Calculated properties

crystal	space group	system	functional	result	expt.
K2CeCu2S4	C2/m	-	r2SCAN	lattice constant a 14.40 Å; lattice constant b 3.967 Å; lattice constant c 7.542 Å; density 3.886 g/cm³; mean distance to the nearest neighbour 2.572 Å; β of the conventional cell 110.1 °	a = 14.32, b = 3.961, c = 7.496 Å (on the paper's own axes)
Pb<sub>2</sub>CaBr<sub>6</sub>	-	2D slab	r2SCAN	ionization energy 7.31 eV	-